lithium phosphate (Li$_3$PO$_4$) in No. 121; GAM; volume 10.0 Å³ per atom [observed: Li3PO4 (Pnma): volume = 9.83 Å³/atom (diffraction)]